Simulation summary

PBEsol gives the (101) InCo2Nb2 surface in P4/mbm, No. 127 (film thickness 4.2 Å) a surface energy of 2.3 J/m2. rSCAN gives the (11-20) surface of NaRhS2 in P-3m1 (9.0 Å film) (remark: doubtful: it includes the strain energy of another functional's geometry) a surface energy of 1.1 J/m2. TM predicts that Ba2CN2BrCl in P1 has a calculated band gap of 3.7 eV. MACE-MPA-0 (machine-learned potential) gives Al_Sn in Cr3Si-type SnMo3 (1 in every 8 substituted) a substitution energy of -1.1 eV. r²SCAN-L gives La2Mg in I4/mmm, No. 139 a density of states within about 0.4 eV of the Fermi level of 1.270 states/eV per atom. LDA gives anti-K2NiF4-type K4OBr2 a volume of 29 Å³/atom. As measured, it has a volume of 31.25 Å³/atom (diffraction). MS0 gives Se_P in a sheet of AlLiP2S6 (1 in every 8 substituted) (remark: doubtful) an electron affinity of 4.7 eV. r²SCAN+rVV10 predicts that the (001) calcium ruthenium trioxide surface in Pnma, No. 62 (film thickness 5.3 Å) (remark: doubtful: it includes the strain energy of another functional's geometry) has a surface energy of 1.6 J/m2. HSE06 gives the (010) CaH2F4 surface in Fddd, No. 70 (film thickness 10.1 Å) an electron affinity of 1.1 eV. PBEsol predicts that La4SbN2 in Cmcm, No. 63 has a lattice constant a of 4.000 Å, a lattice constant b of 12.63 Å and a lattice constant c of 12.96 Å. rMS-RPBEl predicts that Pd2BaGe in R-3m, No. 166 has a calculated band gap of 0.0 eV. SCAN gives Li_Na in sodium gallate in I-42d, No. 122 (1 in every 8 substituted) (remark: doubtful: it includes the strain energy of another functional's geometry) a substitution energy of -0.2 eV. r²SCAN+rVV10 gives a 2D slab of PtHfSe3Te in C2/m, No. 12 (N = 2 layers) a work function of 4.8 eV. PBEsol predicts that a (101) slab of Zr2Ge (slab thickness of about 10 Å) has a work function of 3.5 eV. HSE06 gives Al substituting for Ge (site 5 of 7) in Ge7C5 in Cm (1 in 21) a substitution energy of -1.0 eV. r2SCAN gives IrBaSbO6 in P312, No. 149 an energy of formation of -1.7 eV/atom.